DFT results

compound; space group; system; functional; remark; maximum zone-center phonon frequency (no LO-TO splitting) [1/cm]; observed
2H-WSe2; P6_3/mmc; -; optB88-vdW; without LO-TO splitting; 296; highest zone-centre phonon 310 cm⁻¹ (resonant Raman scattering)
Ge2Si; I-4m2; +2% biaxial strain in the (110) plane, other dimensions held; rev-vdW-DF2; without LO-TO splitting; 374; -
monoclinic CaZrO3; Cm; -; MACE-MPA-0 (machine-learned potential); without LO-TO splitting; 697; -
CsCl-type TaMo; -; ε_biax = +1.5% in the (111) plane, all other strains zero; vdW-DF-cx; without LO-TO splitting; 218; -